Ga2Al2PN3 (Amm2), Amm2 order / LDA (remark: doubtful: it includes the strain energy of another functional's geometry) / energy relative to the Fmm2 order 71.10 meV/atom
ZnLa (Pm-3m) / r²SCAN / formation energy -0.33 eV/atom; vs experiment: formation enthalpy -60 kJ/mol (give or take 0.053, at 298 K, by solution calorimetry in tin)
Mg2ZnO3 (C2/m) / PBE+D3(BJ) (remark: doubtful: it includes the strain energy of another functional's geometry) / energy relative to the C2/m order with 50% unlike pairs 3.955 meV/atom
GaScYN3 (P3m1) / GW (G0W0@PBE) / theoretical band gap 1.53 eV
Hg3STe2 (P3m1), -0.75% uniaxial strain along [0001] / GGA-PBEsol / lowest optical phonon at the zone centre (negative if imaginary) 16.81 cm⁻¹
VHfO4 (P21/c) / GGA-PBE / density of states within about 0.4 eV of the Fermi level 0.413 states/eV per atom / largest spin moment on one atom 0.996 μB
α-SnO (P4/nmm), -1.5% biaxial strain in the (001) plane / LDA (VWN) / density of states within about 0.2 eV of the Fermi level 0.049 states/eV per atom
GeSiO4 (Cc), -2.4% (001) biaxial strain / GGA-PBE / energy relative to the unstrained cell 4.643 meV/atom / mean in-plane stress, positive in tension -1.676 GPa
FeMgGe (P-62m) / SevenNet-0 (machine-learned potential) / lowest optical phonon at the zone centre (negative if imaginary) 100.9 cm⁻¹
TaNbAsP (Imm2), at 7.5 GPa / LDA (VWN) / density of states within about 0.2 eV of the Fermi level 0.162 states/eV per atom
MoWO6 (Pm), +3.6% equibiaxial strain in (001), other strain components zero / rev-vdW-DF2 / energy relative to the unstrained cell 27.68 meV/atom / mean in-plane stress, positive in tension 8.825 GPa
Sr2RuFeO6 (P4/mmm), +0.75% uniaxial strain along [110] / GGA-PBEsol / lattice constant a 5.528 Å / lattice constant c 3.790 Å / density 6.140 g/cm³ / mean distance to the nearest neighbour 2.078 Å / shortest distance from Sr to its first shell of neighbours 2.715 Å / longest distance from Sr to its first shell of neighbours 2.764 Å
chalcopyrite AgGaS2 (I-42d) / PET-MAD-S 1.6 (machine-learned potential) / elastic constant C44 25.35 GPa / Poisson's ratio (Hill average) 0.356 / longitudinal speed of sound in a polycrystal 4.360 km/s / transverse speed of sound in a polycrystal 2.061 km/s / elastic Debye temperature 248.1 K; vs experiment: C44 24.9 GPa (average of published measurements), Poisson's ratio 0.37, Debye temperature 255 K (T -> 0 K)
Mg2K2PSb (P3m1) / GGA-PBE / volume 35.6 Å³/atom
In2GaAlS6 (R3) / HSE06@PBE / theoretical smallest direct gap 2.029 eV
Hg2TeS (Fmmm), at 4 GPa / GGA-PBEsol / density of states within about 0.2 eV of the Fermi level 0.427 states/eV per atom